HfVSe2S2 [#164] (superlattice with a 2 + 2 repeat) was studied in rMS-RPBEl, where its mean density of states in a window of roughly ±0.4 eV centred on E_F equals 0.451 states/eV per atom, its spin polarization around the Fermi energy equals 74.49 % and its largest on-site spin moment equals 1.415 μ_B. delafossite AgAlO2 [R-3m] was studied in r2SCAN0, where its calculated electronic band gap equals 3.87 eV. In the lab, it shows an optical gap of 3.6 eV (powder, diffuse reflectance). LiPdCu6 [#123] (superlattice with a 1 + 1 repeat) was studied in r2SCAN+SOC, where its atomic volume equals 12.0 Å3/atom.